Calculated properties

Calculations on MgCdZn2O4 [P3m1] (-1% biaxial strain in the (11-20) plane) with DFT-PBEsol yield an electron effective mass m* of 0.16 m_e.
With DFT-PBE, we obtain for Ni [Fm-3m] a bulk elastic modulus of 196 GPa. Experiment gives it a bulk modulus of 186 GPa (fcc).
Calculations on orthorhombic CoFe2 [#69] with DFT-PBE yield a lattice parameter a of 2.839 Å, a unit-cell parameter b of 4.040 Å, a length of lattice vector c of 12.07 Å, a D_calc of 8.187 g/cm³, a mean nearest-neighbour (NN) spacing of 2.453 Å and a smallest first-neighbour distance of iron of 2.453 Å.
Calculations on rhombohedral antimony selenide [#166] with PBE+D3(BJ) yield a lowest zone-centre optic mode frequency (negative when imaginary) of 54.66 cm-1.
Calculations on hexagonal Cu2NiTe3 [#187] with DFT-PBE yield a magnetic moment of 0.04 μB/atom.
With SevenNet-l3i5 (machine-learned potential), we obtain for Ag3In4Sb [Pm] (+2.25% shear strain between [100] and [010]) a strain energy Es of 0.366 meV atom⁻¹ and a shear stress component of 0.211 GPa.
With PBE+D3(BJ), we obtain for 4H-tin disulfide [#186] a calculated minimum direct band gap of 1.428 eV. In experiments on SnS2 (CdI2 type (C6), P-3m1), the smallest direct gap is 2.88 eV (direct transition, optical absorption).
Calculations on hexagonal TiMo3Te8 [#187] with r²SCAN+rVV10 yield a ΔEf of -0.40 eV/atom.
With GFN1-xTB (tight binding), we obtain for cubic Cu3AgBr4 [#215] ((001)-plane biaxial strain: +2%, cell clamped out of plane) a strain energy Es of 6.105 meV atom⁻¹ and a mean in-plane stress σ∥ (positive = tensile) of 1.800 GPa.
With HSE06@PBE, we obtain for monoclinic In5S5Cl [#11] a calculated VBM–CBM gap of 1.91 eV.
With revPBE, we obtain for cubic Ag2MnSi [#225] a ΔEf of 0.23 eV/atom.
With DFT-r2SCAN, we obtain for tetragonal CaPbSn2O6 [#123] (remark: doubtful: it includes the strain energy of another functional's geometry) a ΔEf of -2.02 eV/atom.
With PBE+D3(BJ), we obtain for ZrSnS4 [P2/m] a bulk elastic modulus of 36 GPa.
Calculations on trigonal Hf5TaC4 [#156] with DFT-PBE yield a volume per atom of 15.0 Å³/atom.
Calculations on monoclinic Cd2SSe [#8] (+0.5% (100) biaxial strain) with DFT-PBE yield a calculated minimum direct band gap of 0.731 eV.
Calculations on orthorhombic Fe3Pt3Pd2Ni4 [#25] (+2.25% shear, axes [010] and [100]) with DFT-PBE yield a mean nearest-neighbour (NN) spacing of 2.570 Å, a smallest first-neighbour distance of iron of 2.482 Å and a largest Fe–ligand distance in the first coordination shell of 2.774 Å.
With DFT-PBEsol, we obtain for trigonal PbGe5C6 [#156] a volume per atom of 12.9 Å³/atom.
With DFT-PBE, we obtain for Cu3CS [Pmmm] a density of states within about 0.2 eV of the Fermi energy of 0.735 states/eV per atom.
With DFT-PBE, we obtain for monoclinic HfTi2VO8 [#3] (remark: doubtful) a density of states within about 0.4 eV of the Fermi energy of 0.251 states/eV per atom and a degree of spin polarisation around EF of 93.46 %.
With DFT-PBE, we obtain for MnFeCoGa [F-43m] a density of states within about 0.2 eV of the Fermi energy of 0.971 states/eV per atom, a mean Fermi velocity ⟨vF⟩ of 1.154 10⁵ m/s, a degree of spin polarisation around EF of 89.46 % and a largest single-site spin moment (m_max) of 2.430 μB.
With DFT-PBEsol, we obtain for TiIrSi2 [Pmmm] a lowest zone-centre optic mode frequency (negative when imaginary) of 64.82 cm-1.
Calculations on trigonal Fe3Co10Pt [#156] with EAM (force field) yield an elastic tensor component C44 of 56.13 GPa.
With DFT (LDA), we obtain for NiAs-type NiTe [P63/mmc] a density of states within about 0.2 eV of the Fermi energy of 0.566 states/eV per atom and a mean Fermi velocity ⟨vF⟩ of 5.134 10⁵ m/s.
With BLYP, we obtain for wurtzite AlSb [P63mc] an elastic tensor component C33 of 96.03 GPa, an elastic tensor component C44 of 23.64 GPa, a VRH Poisson's ratio of 0.223, a hardness (Vickers, empirical estimate) of 4.329 GPa, a polycrystalline longitudinal elastic wave velocity vl of 4.545 km/s and a transverse acoustic velocity vT in polycrystalline form of 2.715 km/s. In the lab, AlSb (F-43m) shows a Poisson's ratio of 0.268 (isotropic average of measured elastic constants), a Knoop hardness of 4 GPa, a longitudinal speed of sound of 4.91 km/s and a transverse speed of sound of 2.84 km/s.
With GFN1-xTB (tight binding), we obtain for monoclinic Ga3AlN4 [#8] (+3% (001) biaxial strain) a volume per atom of 13.2 Å³/atom.
Calculations on monoclinic WMoO6 [#11] with B3LYP yield a calculated VBM–CBM gap of 1.62 eV.
With DFT-PBE, we obtain for trigonal WMoN2 [#164] ((0001)-plane biaxial strain: +3.6%, cell clamped out of plane) a density of states within about 0.2 eV of the Fermi energy of 0.470 states/eV per atom and a mean Fermi velocity ⟨vF⟩ of 6.832 10⁵ m/s.
Calculations on trigonal MgHg2S2Se [#156] with DFT-PBE (remark: doubtful: the gap is so narrow that the bands may be inverted) yield an orientationally averaged effective hole mass (harmonic average) of 0.095 m_e.
With Stillinger-Weber (force field), we obtain for hexagonal cadmium sulfide a Voigt–Reuss–Hill shear modulus of 41.72 GPa, a Hill Young's modulus EH of 102.0 GPa, an elastic tensor component C11 of 118.8 GPa, an elastic tensor component C12 of 34.38 GPa, an elastic tensor component C13 of 30.01 GPa and an elastic tensor component C33 of 123.2 GPa. As measured, it has a shear modulus of 15 GPa (hexagonal, polycrystal, 293 K), a Young's modulus of 45 GPa, a C11 of 85.65 GPa (hexagonal, single crystal, 298 K), a C12 of 50.4 GPa (single crystal, 298 K), a C13 of 48 GPa (greenockite, single crystal) and a C33 of 93.8 GPa (hexagonal, class 6mm).
Calculations on K2PtSeS [Pmmm] with DFT-PBE (remark: without LO-TO splitting) yield a maximum zone-center phonon frequency (no LO-TO splitting) of 324 cm-1.
Calculations on orthorhombic CSi2O6 [#21] with DFT-r2SCAN yield a calculated minimum direct band gap of 6.830 eV.
Calculations on hexagonal Rb3CoNi2F9 [#194] with PBE+U yield a lattice parameter a of 5.952 Å and a length of lattice vector c of 14.55 Å.